First-principles data

Task: estimate the r²SCAN result for RuCuAl (space group Fmmm).
Answer: cell volume per atom 13.3 Å³/atom

Q: What does r²SCAN give for NbTaGe (space group Fmmm) (+2% uniaxial strain parallel to [001])?
A: The cell volume per atom is 17.0 Å³/atom.

Q: What does r²SCAN give for TaAu$_{3}$SeTe$_{3}$ (space group R3m)?
A: The cell volume per atom is 30.3 Å³/atom.

Q: What does optPBE-vdW give for W2Mo4RuIr (space group Pmmm)?
A: The cell volume per atom is 15.7 Å³/atom.

As measured, NbB (Cmcm) has a volume of 11.39 Å³/atom (diffraction).
Q: What does HSE give for CrB-type NbB?
A: The cell volume per atom is 11.3 Å³/atom.

In experiments on unstrained In2Si2O7 (C2/m), the volume is 11.89 Å³/atom (300 K, diffraction).
Q: What does r²SCAN give for thortveitite-type In$_{2}$Si$_{2}$O$_{7}$ (+1% uniaxial strain parallel to [001])?
A: The cell volume per atom is 12.0 Å³/atom.

Task: estimate the DFT-LDA result for NiPdGe (space group P4/nmm).
Answer: cell volume per atom 13.0 Å³/atom

Task: estimate the GGA-PBEsol result for SnAu$_{4}$Sb (space group P4mm).
Answer: cell volume per atom 20.2 Å³/atom

Q: What does HSE give for InIr$_{2}$W (space group P4/mmm)?
A: The cell volume per atom is 15.7 Å³/atom.

Q: What does rVV10 give for PbCa$_{2}$Br$_{6}$ (space group C2/m) ((001) biaxial strain, ε = -1.2%)?
A: The cell volume per atom is 33.2 Å³/atom.

Task: estimate the Tersoff (force field) result for GeSi3 (space group Cmcm) (-1.5% biaxial strain in the (001) plane).
Answer: cell volume per atom 20.2 Å³/atom

Experimentally, unstrained LiO (P63/mmc) has a volume of 8.37 Å³/atom (diffraction).
Q: What does HSE give for LiO (space group P42/mnm) (-2% biaxial strain in the (001) plane)?
A: The cell volume per atom is 9.5 Å³/atom.